compound; symmetry; case; functional; remark; K_0 [GPa]; experiment
Co3 Cu1; Pmmn; -; EAM (force field); -; 172; -
Cu3 Pd5; P4/mmm; -; MACE-MPA-0 (machine-learned potential); -; 140; -
Co1 Ni1 Ta1 Ti1; F-43m; -; DFT-r2SCAN; doubtful: the cells may be in different spin or electronic states, so their differences needn't come from the stated change; 186; -
MoIr3Si5; P3m1; -; PET-OMat-S (machine-learned potential); -; 193; -
Hg2Mg5S4Se3; R3m; -; PET-OMAD-S (machine-learned potential); -; 51; -
Ag2 Ba1 Sb1 Si1; I4mm; -; PET-OMat-S (machine-learned potential); -; 54; -
Bi1 F1 Te1; P3m1; -; SevenNet-l3i5+D3(BJ) (machine-learned potential); -; 38; -
CO2; P42/mnm; at 1.5 GPa; PET-MAD-S 1.6+D3(BJ) (machine-learned potential); -; 19; CO2 (Pa-3) at ambient pressure: bulk modulus = 8 GPa (from measured speeds of sound)
Ge1 Ta7; Pm-3; -; PET-OMat-S (machine-learned potential); -; 183; -
Mo3 Ru4 Ti1; I4/mmm; -; DFT-PBEsol; -; 274; -
TaCoNiAl5; Pmm2; -; MACE-MPA-0 (machine-learned potential); -; 147; -
NbMo15; Pm-3m; -; PET-OMAD-S (machine-learned potential); -; 252; -
nickel ditelluride (NiTe2); Pa-3; lattice fixed to that of PdTe2; DFT-r2SCAN; -; 36; unstrained NiTe2 (P-3m1): bulk modulus = 53.3 GPa (synchrotron powder XRD at room temperature)
Ba1 F1 Li1 Se1; P4/nmm; -; DFT-PBEsol; -; 45; -
Cu1 Ga2 P1 Se2; I-4m2; -; DFT-PBEsol; -; 75; -
Co1 Mn1 Ti6; I4/mmm; -; SevenNet-0 (machine-learned potential); -; 112; -